Computed values

When unstrained GeO2 (tetragonal, P42/mnm) is measured, a = 4.396, c = 2.863 Å. When unstrained GeO2 (α, tetragonal, P42/mnm) is measured, the density is 6.239 g/cm³ (293 K). When rutile GeO2 (space group P42/mnm) (-2.25% biaxial strain in the (110) plane) is calculated with r2SCAN meta-GGA, the lattice constant a is 4.379 Å, the lattice constant c is 2.806 Å, the density is 6.462 g/cm³, the mean distance to the nearest neighbour is 1.850 Å, the shortest distance from Ge to its first shell of neighbours is 1.839 Å and the longest distance from Ge to its first shell of neighbours is 1.918 Å.
We ran r2SCAN meta-GGA on the V-Rh compound VRh (space group Cmmm) and found that its lattice constant a is 5.736 Å, its lattice constant b is 6.692 Å, its lattice constant c is 2.788 Å, its density is 9.549 g/cm³, its mean distance to the nearest neighbour is 2.481 Å and its shortest distance from V to its first shell of neighbours is 2.331 Å.
When the calcium tin sulfide CaSnS₂ (space group P4/mmm) (under biaxial strain of +3% in the (001) plane) is calculated with r2SCAN meta-GGA, the lattice constant a is 4.195 Å, the lattice constant c is 5.705 Å, the density is 3.687 g/cm³, the mean distance to the nearest neighbour is 2.852 Å, the shortest distance from S to its first shell of neighbours is 2.852 Å and the longest distance from S to its first shell of neighbours is 2.966 Å.
We ran r2SCAN meta-GGA on the magnesium yttrium nitride MgY₃N (space group Pm3̄m) and found that its lattice constant a is 4.880 Å, its density is 4.359 g/cm³ and its mean distance to the nearest neighbour is 2.642 Å.
When Bi₂CaBaO₄I₂ (space group Amm2) (under biaxial strain of +2% in the (001) plane) is calculated with r2SCAN meta-GGA, the lattice constant a is 5.888 Å, the lattice constant b is 6.004 Å, the lattice constant c is 13.65 Å, the density is 6.287 g/cm³, the mean distance to the nearest neighbour is 2.562 Å and the shortest distance from Bi to its first shell of neighbours is 2.220 Å.
When Al₂InBAs₄ (space group R3m) is calculated with r2SCAN meta-GGA, the lattice constant a is 3.950 Å, the lattice constant c is 39.08 Å, the density is 4.521 g/cm³ and the mean distance to the nearest neighbour is 2.344 Å.
When IrF3 (R-3c) is measured, a = 4.93, c = 13.83 Å (diffraction). When the iridium fluoride IrF₃ (space group R3̄c) is calculated with r2SCAN meta-GGA, the lattice constant a is 4.944 Å, the lattice constant c is 13.78 Å, the density is 8.511 g/cm³, the mean distance to the nearest neighbour is 2.019 Å and the mean distance from Ir to its 6 nearest neighbours is 2.019 Å.
We ran r2SCAN meta-GGA on Ta4Cr3 (space group P6/mmm) and found that its lattice constant a is 4.865 Å, its lattice constant c is 5.237 Å, its density is 13.61 g/cm³, its mean distance to the nearest neighbour is 2.587 Å, its shortest distance from Cr to its first shell of neighbours is 2.433 Å and its longest distance from Cr to its first shell of neighbours is 2.433 Å.
When the tin lead germanide SnPbGe₂ (space group Pmc2₁) is calculated with r2SCAN meta-GGA, the lattice constant a is 4.392 Å, the lattice constant b is 7.619 Å, the lattice constant c is 7.232 Å, the density is 6.465 g/cm³ and the mean distance to the nearest neighbour is 2.674 Å.
Experimentally, KZnSb (P63/mmc) has a = 4.54, c = 10.5 Å (diffraction). When the potassium zinc antimonide KZnSb (space group P6₃/mmc) is calculated with HSE06 hybrid DFT, the lattice constant a is 4.548 Å, the density is 3.936 g/cm³ and the mean distance to the nearest neighbour is 2.997 Å.
We ran r2SCAN meta-GGA on the rubidium gallium fluoride RbGaF₃ (space group P1̄) and found that its lattice constant a is 4.590 Å, its lattice constant b is 6.678 Å, its lattice constant c is 6.709 Å, its density is 3.736 g/cm³, its mean distance to the nearest neighbour is 2.025 Å and its mean distance from Rb to its 8 nearest neighbours is 2.911 Å.
When the strontium ruthenium cobalt arsenide SrRuCoAs₂ (space group I4̄m2) is calculated with r2SCAN meta-GGA, the lattice constant a is 3.968 Å, the lattice constant c is 12.12 Å, the density is 6.920 g/cm³ and the mean distance to the nearest neighbour is 2.555 Å.
When Cu2GeS3 (Cc) is measured, a = 6.44, b = 11.32, c = 6.43 Å (on the paper's own axes). When unstrained Cu2GeS3 (Cc) is measured, the density is 4.36 g/cm³. We ran r2SCAN meta-GGA on monoclinic Cu₂GeS₃ (under biaxial strain of +1.5% in the (001) plane) and found that its lattice constant a is 6.519 Å, its lattice constant b is 11.38 Å, its lattice constant c is 6.398 Å, its density is 4.393 g/cm³, its mean distance to the nearest neighbour is 2.262 Å and its shortest distance from Ge to its first shell of neighbours is 2.223 Å.
We ran r2SCAN meta-GGA on the Sr-Mg-Zn compound SrMgZn₂ (space group R3m) and found that its lattice constant a is 4.453 Å, its lattice constant c is 17.74 Å, its density is 3.968 g/cm³ and its mean distance to the nearest neighbour is 2.825 Å.
We ran r2SCAN meta-GGA on the gallium aluminum nitride GaAlN₂ (space group P4/nmm) and found that its lattice constant a is 2.921 Å, its lattice constant c is 8.288 Å, its density is 5.858 g/cm³, its mean distance to the nearest neighbour is 2.026 Å, its shortest distance from Al to its first shell of neighbours is 1.994 Å and its longest distance from Al to its first shell of neighbours is 2.065 Å.
We ran r2SCAN meta-GGA on the scandium hafnium telluride Sc₂HfTe₄ (space group Cmmm) (under biaxial strain of -1% in the (001) plane) and found that its lattice constant a is 8.303 Å, its lattice constant b is 11.43 Å, its lattice constant c is 4.085 Å, its density is 6.669 g/cm³, its mean distance to the nearest neighbour is 2.883 Å and its shortest distance from Te to its first shell of neighbours is 2.859 Å.
We ran HSE06 hybrid DFT on the Ta-Mn-Ir-Al compound TaMnIrAl (space group F4̄3m) (under uniaxial strain of +0.75% in the [111] direction) and found that its lattice constant a is 6.080 Å, its density is 13.45 g/cm³, its mean distance to the nearest neighbour is 2.627 Å, its shortest distance from Ir to its first shell of neighbours is 2.627 Å, its longest distance from Ir to its first shell of neighbours is 2.649 Å and its mean transverse strain is -0.166 %.
In the lab, SnO2 (cassiterite, P42/mnm) shows a density of 6.99 g/cm³ (pure material). When anatase-type SnO₂ is calculated with HSE06 hybrid DFT, the lattice constant a is 3.988 Å, the lattice constant c is 10.21 Å, the density is 6.167 g/cm³, the mean distance to the nearest neighbour is 2.051 Å and the mean distance from Sn to its 6 nearest neighbours is 2.058 Å.
When the calcium tin telluride Ca₂SnTe₃ (space group Immm) (under uniaxial strain of +1% in the [010] direction) is calculated with r2SCAN meta-GGA, the lattice constant a is 4.514 Å, the lattice constant b is 6.449 Å, the lattice constant c is 13.60 Å, the density is 4.879 g/cm³, the mean distance to the nearest neighbour is 3.196 Å and the shortest distance from Sn to its first shell of neighbours is 3.207 Å.
When Z-phase CrTaN (under biaxial strain of -1.5% in the (001) plane) is calculated with r2SCAN meta-GGA, the lattice constant a is 2.950 Å, the lattice constant c is 7.439 Å, the density is 12.67 g/cm³, the mean distance to the nearest neighbour is 2.107 Å, the shortest distance from Ta to its first shell of neighbours is 2.119 Å and the longest distance from Ta to its first shell of neighbours is 2.343 Å.
We ran r2SCAN meta-GGA on the barium ruthenium zinc oxide Ba₂RuZnO₆ (space group Fm3̄m) (under uniaxial strain of +1% in the [111] direction) (remark: not the ground state) and found that its lattice constant a is 8.081 Å, its density is 6.760 g/cm³, its mean distance to the nearest neighbour is 2.131 Å, its shortest distance from O to its first shell of neighbours is 1.929 Å, its longest distance from O to its first shell of neighbours is 2.111 Å and its mean transverse strain is -0.247 %.
When GeSi3 (space group P3m1) (at 2 GPa) is calculated with r2SCAN meta-GGA, the lattice constant a is 3.838 Å, the lattice constant c is 6.349 Å, the density is 3.216 g/cm³, the mean distance to the nearest neighbour is 2.353 Å, the shortest distance from Ge to its first shell of neighbours is 2.366 Å and the longest distance from Ge to its first shell of neighbours is 2.396 Å.
We ran r2SCAN meta-GGA on the rubidium potassium hydride RbKH₂ (space group R3m) and found that its lattice constant a is 4.019 Å, its lattice constant c is 21.02 Å, its density is 2.143 g/cm³ and its mean distance to the nearest neighbour is 2.874 Å.
When Sc2CoAg (space group P4/mmm) (at 6 GPa) is calculated with r2SCAN meta-GGA, the lattice constant a is 3.151 Å, the lattice constant c is 6.761 Å, the density is 6.352 g/cm³, the mean distance to the nearest neighbour is 2.742 Å, the shortest distance from Co to its first shell of neighbours is 2.683 Å and the longest distance from Co to its first shell of neighbours is 2.683 Å.